Computed values

Crystal & Symmetry & System & Method & Remark & Result & expt. \\
\hline
CaTe & P63/mmc & +1.5% uniaxial strain along [1-100] & DD-r2SCANH & - & theoretical E_gap 2.83 eV & unstrained CaTe (Fm-3m): optical gap = 4.1 eV \\
InCsS2 & C2/c & - & r2SCAN meta-GGA & - & mass per unit volume 3.661 g/cc; mean NN distance 2.771 Å; b-axis length 11.91 Å; lattice parameter c 6.479 Å; ∠(a, c) of the conventional cell 117.6 degrees; ⟨d⟩ from the In site to its 4 NNs 2.484 Å & - \\
Ir3RuSr8 & Pm-3m & +2% uniaxial strain along [111] & DFT (PBEsol) & - & density of states N(E) averaged over approximately E_F ± 0.4 eV 0.727 states/eV per atom; ΔE vs. the undeformed cell 0.705 meV atom⁻¹; applied uniaxial stress (σ > 0 for tension) 0.399 GPa & - \\
CaCuO2 & P4/mmm & -1.5% uniaxial strain along [110] & HSE06 hybrid DFT & - & volume per atom 11.6 Å³/atom & - \\
PtTa3 & Pm-3n & - & PET-OMAD-S (machine-learned potential) & - & bulk modulus B_0 225 GPa & - \\
chalcopyrite CuAlSe2 & I-42d & +2.25% uniaxial strain along [110] & PET-OMat-S (machine-learned potential) & - & frequency of the lowest Γ-point optical mode (negative values denote imaginary frequencies) 53.78 cm-1 & - \\
paramontroseite VO2 & Pnma & +2.4% biaxial strain in the (010) plane & r2SCAN+rVV10 & - & volume per atom 10.8 Å³/atom & unstrained VO2 (Pnma): volume = 11.21 Å³/atom (diffraction) \\
TaNb2TiC3 & R3m & - & HSE06 hybrid DFT & doubtful: it includes the strain energy of another functional's geometry & E_f -0.74 eV per atom & - \\
Al3In2P2Sb3 & R3m & at 2 GPa & r2SCAN meta-GGA & - & frequency of the lowest Γ-point optical mode (negative values denote imaginary frequencies) 29.72 cm-1 & - \\
Rh2TiHf3 & P4/mmm & - & rev-vdW-DF2 & - & density of states N(E) averaged over approximately E_F ± 0.2 eV 0.896 states/eV per atom & - \\
TaCu3S2Te2 & Cmm2 & - & DFT-LDA & - & directionally averaged hole effective mass (harmonic mean) 0.473 m_0 & - \\
Zn4TaNbN6 & Cm & - & DFT (PBEsol) & - & ε_∞ (isotropic average) 7.381; isotropically averaged refractive index n(λ → ∞) 2.717 & - \\
Pd2AlGaTe8 & P-1 & - & DFT (PBEsol) & - & mass per unit volume 7.384 g/cc; mean NN distance 2.707 Å; a-axis lattice constant 6.629 Å; b-axis length 6.674 Å; lattice parameter c 8.055 Å; mean Al–neighbor distance (6 nearest neighbors) 2.770 Å & - \\
K2PbSeTe & P21/m & - & DFT (PBEsol) & - & θ_D^el 117.5 K & - \\
Ga2V4CN & P-3m1 & - & DFT (PBEsol) & - & C44 153.6 GPa; polycrystalline Poisson's ratio ν (Hill average) 0.231; longitudinal acoustic velocity (polycrystalline average) 7.361 km s⁻¹; v_t (polycrystal) 4.354 km s⁻¹; θ_D^el 637.0 K & - \\
Zn4CdSe4Te & R3m & - & Stillinger-Weber (force field) & - & volume per atom 24.8 Å³/atom & - \\